| Compound | Symmetry | expt. | Functional | Remark | Calculated band gap [eV] |
|---|---|---|---|---|---|
| palladium(II) metaarsenate | #162 | - | HSE | - | 3.46 |
| CaCu5-type YbCu5 | - | - | r²SCAN | - | 0.00 |
| Sr2SnF6 | #129 | - | r2SCAN+rVV10 | - | 3.57 |
| α-aluminium oxide hydroxide | - | - | HSE | - | 7.63 |
| lutetium oxysulphide | #194 | Lu2O2S (P-3m1): band gap = 4.48 eV (powder, diffuse reflectance) | GW (G₀W₀@r2SCAN) | - | 4.62 |
| Ca3Pb2Bi2O12 | R-3 | - | HSE | - | 2.69 |
| Ca2PdH4 | #139 | - | r2SCAN+rVV10 | - | 0.48 |
| LaPaO4 | P4/mmm | - | HSE | - | 3.88 |
| Li11Ta3O12F2 | #12 | - | G0W0 with spin-orbit coupling | - | 5.24 |
| BaPdTeO6 | P312 | - | HSE | - | 3.36 |
| thorium oxide selenide | #129 | band gap = 1.65 eV (single crystal, single-crystal optical absorption) | HSE | - | 1.61 |
| Mo3Ge4Si2 | #62 | - | r²SCAN | - | 0.00 |
| AcZn3P3 | #62 | - | HSE | - | 0.68 |
| K3Au3As2 | #166 | - | HSE | - | 1.39 |
| AcAlF6 | R-3 | - | HSE | - | 10.24 |
| La2GeI2 | #156 | - | HSE | - | 0.82 |
| Sb2Te5O16F8 | #14 | - | HSE06+D3 | - | 3.38 |
| HfTe3O8 | #206 | - | PBE0 | - | 6.05 |
| Sb3O4Cl | #123 | - | r²SCAN | - | 1.03 |
| LuScN2 | R-3m | - | r²SCAN | - | 0.20 |
| K2Na5O2Cl3 | I4/mmm | - | HSE | - | 3.55 |
| La3Rh4As4 | #47 | - | r²SCAN | - | 0.00 |
| TlCdI3 | Pnma | - | r2SCAN+rVV10 | - | 2.41 |
| beta-zirconium nitride bromide | - | - | HSE | - | 2.39 |
| BiZnO2Cl | #129 | - | HSE | - | 0.00 |
| CoNiGaGe | P21 | - | r²SCAN | - | 0.00 |
| PrOs4B4 | #86 | - | r²SCAN | 4f levels left out | 0.00 |
| LuNiAs | #216 | - | r²SCAN | - | 0.54 |
| wolframite-type scandium orthotantalate | - | - | DD-r2SCANH with spin-orbit coupling | - | 6.60 |
| SrHF | P4/nmm | - | r²SCAN | - | 3.27 |
| NiPt2Zn | #123 | - | r²SCAN | - | 0.00 |
| orthorhombic calcium dihydride | - | - | HSE | - | 4.06 |